{"compound": "HfN", "space_group": "P63mc", "method": "WC", "remark": "doubtful", "⟨vF⟩ [10⁵ m/s]": 4.169}
{"compound": "LuGa3", "space_group": "Pm-3m", "method": "PBEsol", "remark": "doubtful", "⟨vF⟩ [10⁵ m/s]": 7.899}
{"compound": "FeCo2Si", "space_group": "Fm-3m", "system": "+1% biaxial strain in the (001) plane", "method": "PW91", "⟨vF⟩ [10⁵ m/s]": 2.412, "largest atomic spin magnetic moment [μ_B]": 2.649, "expt.": "unstrained FeCo2Si (L2_1 full Heusler, Fm-3m): ordered moment 2.6 μB (for Fe, 300 K, XMCD at L2)"}
{"compound": "ordered Hf₀.₅Ti₀.₅C", "space_group": "P4/mmm", "method": "PBE", "⟨vF⟩ [10⁵ m/s]": 5.292}
{"compound": "PbSiSb₂", "space_group": "R3m", "system": "at 4 GPa", "method": "LDA", "⟨vF⟩ [10⁵ m/s]": 9.246}
{"compound": "Au-Ag compound AuAg", "space_group": "P6̄m2", "method": "PBE", "remark": "doubtful", "⟨vF⟩ [10⁵ m/s]": 12.59, "energy relative to the CuPt-type phase [meV/atom]": 3.20}
{"compound": "Co-Fe-Al compound Co₂FeAl", "space_group": "Fm3̄m", "system": "[001] axis strained uniaxially by +1%", "method": "WC", "⟨vF⟩ [10⁵ m/s]": 6.173, "largest atomic spin magnetic moment [μ_B]": 2.760, "expt.": "CoFe0.5Al0.5 (Pm-3m): ordered moment 2.68 μB (film, 10 nm, for Fe, 300 K, XMCD sum rules)"}
{"compound": "lithium tungsten oxide (LiWO₂)", "space_group": "R3̄m", "method": "LDA", "remark": "doubtful", "⟨vF⟩ [10⁵ m/s]": 8.347}
{"compound": "TaSiCSn", "space_group": "Pmm2", "system": "at 20 GPa", "method": "PBEsol", "remark": "doubtful", "⟨vF⟩ [10⁵ m/s]": 4.744}
{"compound": "Sn", "space_group": "Fm3̄m", "method": "LDA", "remark": "doubtful", "⟨vF⟩ [10⁵ m/s]": 14.97}
{"compound": "Mn-Cu-Ag compound MnCuAg₂", "space_group": "P4/mmm", "method": "PBE", "remark": "not the ground state; doubtful", "⟨vF⟩ [10⁵ m/s]": 6.049}
{"compound": "niobium nitride (NbN)", "space_group": "Fm3̄m", "method": "PBE", "⟨vF⟩ [10⁵ m/s]": 8.683}
{"compound": "Sn2AsBr", "space_group": "Amm2", "system": "at 1.5 GPa", "method": "LDA", "⟨vF⟩ [10⁵ m/s]": 4.931}
{"compound": "rocksalt CdTe", "space_group": "Fm3̄m", "system": "(001) plane strained biaxially by +0.5%", "method": "PBE", "⟨vF⟩ [10⁵ m/s]": 4.874, "strain energy per atom [meV/atom]": 0.412, "mean in-plane stress σ∥ (positive = tensile) [GPa]": 0.444}
{"compound": "In₂NAs", "space_group": "R3m", "system": "(112̄0) plane strained biaxially by +1.5%", "method": "PBE", "remark": "doubtful", "⟨vF⟩ [10⁵ m/s]": 3.598}
{"compound": "PbSiAs₂", "space_group": "R3m", "method": "PBEsol+D3(BJ)", "remark": "doubtful", "⟨vF⟩ [10⁵ m/s]": 4.862}
{"compound": "Ni-Cu compound NiCu₃", "space_group": "Pm3̄m", "system": "lattice parameters set to PtCu₃ values", "method": "PBEsol", "⟨vF⟩ [10⁵ m/s]": 3.871, "largest atomic spin magnetic moment [μ_B]": 0.000}
{"compound": "2H-Ag", "method": "PBE", "remark": "doubtful", "⟨vF⟩ [10⁵ m/s]": 12.70}
{"compound": "Ni-Cu compound NiCu₂", "space_group": "I4/mmm", "method": "r2SCAN", "⟨vF⟩ [10⁵ m/s]": 5.481}
{"compound": "ordered Hg₀.₇₅Zn₀.₂₅", "space_group": "Pm3̄m", "method": "PBEsol", "remark": "doubtful", "⟨vF⟩ [10⁵ m/s]": 12.13}
{"compound": "hcp Co", "space_group": "P63/mmc", "system": "+2% biaxial strain in the (0001) plane, other dimensions held", "method": "PBE", "remark": "doubtful", "⟨vF⟩ [10⁵ m/s]": 3.385}
{"compound": "Al-Co-Ni compound Al₂CoNi", "space_group": "P4/mmm", "method": "PBE", "remark": "doubtful", "⟨vF⟩ [10⁵ m/s]": 3.751}
{"compound": "niobium carbide (NbC)", "space_group": "P6₃/mmc", "system": "lattice parameters set to NbN values", "method": "PBE", "remark": "doubtful", "⟨vF⟩ [10⁵ m/s]": 4.280}
{"compound": "hexagonal close-packed Zr", "system": "(101̄0) plane strained biaxially by -3%", "method": "PBE", "remark": "doubtful", "⟨vF⟩ [10⁵ m/s]": 2.877}